Simulation summary

At the GGA-PBEsol level, In4P3As (R3m) (+1% biaxial strain in the (0001) plane) shows a computed smallest direct gap of 0.175 eV.
At the HSE level, TiZrBa2O6 (P4mm) shows a computed band gap of 3.9 eV. Measurements on TiZrBa2O6 (alloy, Pm-3m) find a band gap of 3.3 eV (diffuse reflectance).